Calculations on fergusonite LaNbO4 (space group C2/c) with r2SCAN yield a lattice parameter a of 7.390 Å, a cell parameter along the b axis of 11.56 Å and a length of lattice vector c of 5.235 Å. In experiments on it, a = 5.558, b = 11.529, c = 5.201 Å (monoclinic fergusonite, 300 K, I2/a setting, powder XRD, on the paper's own axes).
With HSE06, we obtain for Mo substituting for Sn in SrSnO3 (space group Imma) (1 in 8) a lattice parameter a of 5.692 Å, a cell parameter along the b axis of 8.056 Å, a length of lattice vector c of 5.732 Å, a mean dopant-site bond length (CN = 6) of 2.031 Å and a change in cell volume per atom of -0.410 %.
Calculations on a gallium dopant on a tin site (Ga(Sn)) (5-fold site) in orthorhombic Sr2Rh4Sn3Sb (space group C222, #21) (1 in 9) with r2SCAN yield a lattice parameter a of 6.459 Å, a cell parameter along the b axis of 6.465 Å, a length of lattice vector c of 10.50 Å, a mean dopant-site bond length (CN = 5) of 2.522 Å and a change in cell volume per atom of -1.259 %.
Calculations on an iron dopant on an iridium site (Fe(Ir)) in A15 Nb3Ir (1 in 8) with r2SCAN yield a lattice parameter a of 5.139 Å, a mean dopant-site bond length (CN = 12) of 2.843 Å and a change in cell volume per atom of -0.601 %.